Task: estimate the r2SCAN result for rutile TiO2 (ε_[001] = +3%, uniaxial).
Answer: theoretical band gap E_g 2.32 eV
In experiments on unstrained TiO2 (rutile, P42/mnm), the band gap is 3.0 eV.

Task: estimate the r2SCAN result for Ge1 Pb2 Sn1 (P-4m2, No. 115).
Answer: theoretical band gap E_g 0.00 eV

Q: What does HSEsol give for Sb2 Sn1 Te4 (I-4m2, No. 119)?
A: The theoretical band gap E_g is 0.00 eV.

Q: What does HSE06@PBE give for Al1 Ga1 O3 (R3, No. 146) (biaxially strained by +2% in the (0001) plane)?
A: The theoretical band gap E_g is 5.21 eV.
Experimentally, Al1 Ga1 O3 (alloy, R-3c) has a band gap of 6.45 eV (film, XPS energy-loss onset).